[PET-OMat-S (machine-learned potential)] Cd6S3SeTe2 in C2/m: atomic volume = 24.0 Å³ per atom
[GFN1-xTB (tight binding)] Ga2AlP2As in I-4m2, (001) biaxial strain, ε∥ = -2.25%, ε⊥ = 0: strain energy Es = 10.96 meV/atom, mean in-plane stress (negative in compression) = -3.707 GPa
[MACE-MPA-0 (machine-learned potential)] ordered Mg0.75Cd0.25O in R-3m: formation energy = -2.38 eV atom⁻¹
[rev-vdW-DF2] Ca2Li2HfSe5 in C2/m: mh* (harmonic average over directions) = 0.409 m_0
[vdW-DF-C09] Tl2SCl6 in Fm-3m: wavenumber of the lowest-lying optical phonon at the Brillouin zone centre (negative if imaginary) = 42.68 cm⁻¹
[AK13] Ga2AlBP4 in R3m, -2.25% equibiaxial strain in (11-20): calculated Eg (direct) = 1.104 eV
[PET-OMAD-S+D3(BJ) (machine-learned potential)] Zn3InAlS6 in R3m: wavenumber of the lowest-lying optical phonon at the Brillouin zone centre (negative if imaginary) = 30.98 cm⁻¹
[DFT-PBEsol] TiNiAl2 in Cmcm, keeping the ScNiAl2 lattice: DOS within ~0.2 eV of EF = 0.707 states/eV per atom
[rev-vdW-DF2] PtSeS in P3m1: atomic volume = 19.9 Å³ per atom
[DFT (LDA)] YZrZn4 in F-43m: calculated band-gap energy = 0.00 eV
[AM05] Pd2Cu3 in C2/m: atomic volume = 12.6 Å³ per atom
[DFT-r2SCAN] GaAl3BAs5 in R3m, -1.5% equibiaxial strain in (0001): atomic volume = 20.6 Å³ per atom
[DFT-r2SCAN] Ni3InSnSe2 in R-3m: room-temperature resistivity = 32.3 μΩ-cm
[DFT-HSE06] MnOsAl in P4/nmm (remark: doubtful: it includes the strain energy of another functional's geometry): formation energy = 0.38 eV atom⁻¹
[HSEsol] InN in F-43m: calculated band-gap energy = 0.42 eV [measured: band gap = 0.61 eV (zincblende, direct)]
[DFT-r2SCAN] BeZnGe2As4 in I-4 (remark: without LO-TO splitting): highest phonon wavenumber at q = 0 (without LO–TO splitting) = 508 cm⁻¹
[DFT-PBEsol] Ti2NbGe6 in C222: DOS within ~0.2 eV of EF = 0.349 states/eV per atom, G_VRH = 108.7 GPa, E_VRH = 258.7 GPa, polycrystalline Poisson's ratio ν (Hill average) = 0.190, polycrystalline longitudinal elastic wave velocity vl = 6.197 km s⁻¹, aggregate shear-wave velocity VS = 3.836 km s⁻¹
[DFT (LDA)] MgHg3Se2Te2 in Cmm2: calculated band-gap energy = 0.00 eV
[WC] Ta2NbB6 in P6/mmm: formation energy = -0.72 eV atom⁻¹
[PBE0] berndtite (tin(IV) sulfide) in P-3m1: calculated Eg (direct) = 3.397 eV [measured: smallest direct gap = 2.88 eV (optical measurement)]
[DD-RSH-CAM] Ca3Nb2O8 in R-3m: calculated band-gap energy = 7.40 eV
[HISS] Ti2AlN in P63/mmc, +2% uniaxial strain along [1-100]: calculated band-gap energy = 0.00 eV [measured: unstrained Ti2AlN (MAX phase, P63/mmc): band gap = 0 eV (a metal, no gap)]
[DFT (LDA)] NiAuSn4 in P4/mmm: DOS within ~0.4 eV of EF = 0.486 states/eV per atom
[DFT (LDA)] SrCdNBr in R-3m: formation energy = -1.15 eV atom⁻¹